{"compound": "CaZn3Te4", "space_group": "P-4m2", "method": "PET-OMAD-S (machine-learned potential)", "remark": "doubtful: the cell is unstable against strain in DFT", "stiffness matrix element C11 [GPa]": 67.26, "stiffness matrix element C12 [GPa]": 18.23, "stiffness matrix element C13 [GPa]": 34.65, "stiffness matrix element C33 [GPa]": 63.35, "stiffness matrix element C44 [GPa]": -40.13}
{"compound": "Mg3Te2S", "space_group": "Cc", "method": "GGA-PBEsol", "GH [GPa]": 13.42, "aggregate Young's modulus Y (VRH) [GPa]": 36.40, "highest Γ-point phonon frequency of the simulation cell [cm⁻¹]": 317.2, "ΔH_mix relative to MgTe (F-43m) and MgS (F-43m) [meV per atom]": 20.68, "ν (Hill average)": 0.356, "longitudinal wave velocity of the polycrystalline aggregate [km s⁻¹]": 4.198}
{"compound": "Hf2AlN MAX phase", "space_group": "P63/mmc", "method": "LDA", "atomic volume [Å3/atom]": 15.1}
{"compound": "ZrSi7", "space_group": "Fm-3m", "method": "HSE", "atomic volume [Å3/atom]": 15.0}
{"compound": "Tl2TeS4", "space_group": "I4/m", "method": "mBJ", "remark": "doubtful", "directional harmonic mean hole mass ⟨1/mh*⟩⁻¹ [m0]": 2.340}
{"compound": "In3Au6BiSb2", "space_group": "P1", "method": "HSE", "E_f [eV atom⁻¹]": -0.10}
{"compound": "ZrCuAg", "space_group": "P4/nmm", "method": "r²SCAN", "density ρ [g/cc]": 8.383, "mean nearest-neighbour distance [angstrom]": 2.753, "lattice constant a [angstrom]": 3.316, "cell parameter along the c axis [angstrom]": 9.462, "avg. NN distance at the Cu site (14 neighbors) [angstrom]": 2.995}
{"compound": "HfGa5", "space_group": "Cmmm", "system": "on the lattice of HfAl5", "method": "HSE", "theoretical VBM–CBM gap [eV]": 0.00}
{"compound": "Hf3STe3Se2", "space_group": "P1", "method": "optB88-vdW", "remark": "doubtful: it includes the strain energy of another functional's geometry", "E_f [eV atom⁻¹]": -1.17}
{"compound": "Cs2Mg2SbBi", "space_group": "P4mm", "method": "GGA-PBEsol", "bulk modulus K [GPa]": 18}
{"compound": "ordered InP0.75As0.25", "space_group": "R-3m", "method": "HSE", "mean density of states in a window of roughly ±0.2 eV centred on EF [states/eV per atom]": 0.344, "GH [GPa]": 39.86, "aggregate Young's modulus Y (VRH) [GPa]": 103.0, "stiffness matrix element C11 [GPa]": 133.8, "stiffness matrix element C12 [GPa]": 59.25, "stiffness matrix element C13 [GPa]": 56.85}
{"compound": "TaVN2", "space_group": "P321", "method": "GGA-PBEsol", "lowest ω_opt(Γ) (< 0 if imaginary) [cm⁻¹]": 143.7, "phonon resistivity ρph perpendicular to c at T = 300 K [μΩ cm]": 24.26, "ρc (phonon-limited, 300 K) [μΩ cm]": 21.30, "electron-phonon coupling constant λ": 0.132, "mean free path of electrons at 300 K [nm]": 15.73}
{"compound": "Sb2SSeTe", "space_group": "P21/m", "system": "+3% biaxial strain in the (010) plane", "method": "rVV10", "remark": "without LO-TO splitting", "highest Γ-point phonon frequency [cm⁻¹]": 245}
{"compound": "Hg8Se3Te5", "space_group": "P3m1", "method": "GGA-PBEsol", "lowest ω_opt(Γ) (< 0 if imaginary) [cm⁻¹]": 11.97, "κl,avg (300 K) [W/m·K]": 0.764, "κ_lat ⊥ c at 300 K [W/m·K]": 0.681, "lattice thermal conductivity parallel to c (300 K) [W/m·K]": 0.930, "direction-averaged lattice contribution to the thermal conductivity at 300 K with every element isotopically pure [W/m·K]": 0.765}
{"compound": "Hf2N2S", "space_group": "Immm", "method": "WC", "E_f [eV atom⁻¹]": -2.03}
{"compound": "In6NP4As", "space_group": "P3m1", "method": "r2SCAN50", "theoretical VBM–CBM gap [eV]": 1.96}
{"compound": "CrCu3As2", "space_group": "P-4m2", "method": "PET-OMat-S (machine-learned potential)", "atomic volume [Å3/atom]": 14.5}
{"compound": "silver indium diselenide", "space_group": "R-3m", "system": "-0.75% uniaxial strain along [1-100]", "method": "r2SCAN+rVV10", "atomic volume [Å3/atom]": 22.1, "measured": "unstrained AgInSe2 (I-42d): volume = 27.00 Å³/atom (diffraction)"}
{"compound": "ScMg2", "space_group": "Cmcm", "method": "SCAN+rVV10", "mean density of states in a window of roughly ±0.2 eV centred on EF [states/eV per atom]": 0.702}
{"compound": "cesium iodate", "space_group": "Pmn21", "method": "GGA-PBEsol", "remark": "doubtful", "strong optical absorption onset E_onset at 10 μm⁻¹ [eV]": 3.384, "reflectance at 589 nm [%]": 14.25, "extinction coefficient at 193 nm": 0.606}
{"compound": "Cu3Ni3Sn2", "space_group": "Fmmm", "system": "-1.5% biaxial strain in the (100) plane", "method": "HISS+SOC", "atomic volume [Å3/atom]": 13.1}
{"compound": "Al3Cu2Ni", "space_group": "Imma", "method": "GGA-PBEsol", "longitudinal wave velocity of the polycrystalline aggregate [km s⁻¹]": 6.537, "transverse sound velocity vt of the polycrystalline aggregate [km s⁻¹]": 3.714, "Debye temperature from elastic constants [K]": 505.5}
{"compound": "YFe2GeSi", "space_group": "I4mm", "method": "GGA-PBEsol", "density ρ [g/cc]": 6.693, "mean nearest-neighbour distance [angstrom]": 2.412, "lattice constant a [angstrom]": 3.937, "cell parameter along the c axis [angstrom]": 9.643, "avg. NN distance at the Fe site (4 neighbors) [angstrom]": 2.272}
{"compound": "La2TiNbGe2", "space_group": "P-4m2", "system": "+1% biaxial strain in the (001) plane", "method": "r²SCAN", "theoretical VBM–CBM gap [eV]": 0.00}
{"compound": "Hf2BSe", "space_group": "R3m", "system": "on the lattice of Hf2CSe", "method": "GGA-PBEsol", "electrical resistivity at 300 K [μΩ cm]": 29.0}
{"compound": "Sr3SSe2", "space_group": "P-3m1", "method": "r²SCAN", "lattice constant a [angstrom]": 4.380, "cell parameter along the c axis [angstrom]": 10.74, "density ρ [g/cc]": 4.214, "mean nearest-neighbour distance [angstrom]": 3.087, "shortest S nearest-neighbour distance [angstrom]": 3.054, "longest S bond length in the first coordination shell [angstrom]": 3.054}
{"compound": "Mg2CdZn2O5", "space_group": "I-4m2", "method": "HISS", "stiffness matrix element C13 [GPa]": 123.1, "stiffness matrix element C33 [GPa]": 162.9, "stiffness matrix element C44 [GPa]": 66.15, "ν (Hill average)": 0.357, "longitudinal wave velocity of the polycrystalline aggregate [km s⁻¹]": 6.267, "transverse sound velocity vt of the polycrystalline aggregate [km s⁻¹]": 2.951}
{"compound": "CsLiTe", "space_group": "P-6m2", "method": "r²SCAN", "atomic volume [Å3/atom]": 37.9}
{"compound": "Cd4SSe2Te", "space_group": "Cmmm", "method": "HSE", "lowest ω_opt(Γ) (< 0 if imaginary) [cm⁻¹]": -68.62}
{"compound": "SrZnPtO4", "space_group": "P2/m", "method": "GGA-PBEsol", "electron band mass [m0]": 1.24}
{"compound": "SrLaO4", "space_group": "Cm", "system": "+1.5% biaxial strain in the (100) plane", "method": "HSE", "theoretical VBM–CBM gap [eV]": 0.00}
{"compound": "Pb3HgSe2Te2", "space_group": "R3m", "method": "GFN1-xTB (tight binding)", "remark": "without LO-TO splitting", "highest Γ-point phonon frequency [cm⁻¹]": 190}